Computed values

Task: estimate the DFT (r2SCAN) result for Al2In2AsSb3 (C2).
Answer: average volume per atom 30 A^3/atom

Task: estimate the MACE-MPA-0 (machine-learned potential) result for CoPtSn₈ (C222, orthorhombic).
Answer: average volume per atom 23 A^3/atom

Q: What does r2SCANh give for ordered Mg₀.₄Zn₀.₆S (C2, monoclinic)?
A: The average volume per atom is 21 A^3/atom.

Q: What does hybrid DFT (HSE06) give for GaAlSe₃ (Cc, monoclinic)?
A: The average volume per atom is 25 A^3/atom.

In the lab, TiS2 (C2/m) shows a volume of 39.12 Å³/atom (diffraction).
Q: What does rVV10 give for titanium disulphide (P6₃mc, hexagonal)?
A: The average volume per atom is 20 A^3/atom.

Q: What does r2SCAN+SOC give for K₂PdSe₂ (Cmc2₁, orthorhombic)?
A: The average volume per atom is 28 A^3/atom.

Task: estimate the DFT-PBEsol result for Nb₂CSb (R3̄m, rhombohedral).
Answer: average volume per atom 16 A^3/atom

Q: What does hybrid DFT (HSE06) give for Mg₂Zr₂Zn (I4/mmm, tetragonal)?
A: The average volume per atom is 21 A^3/atom.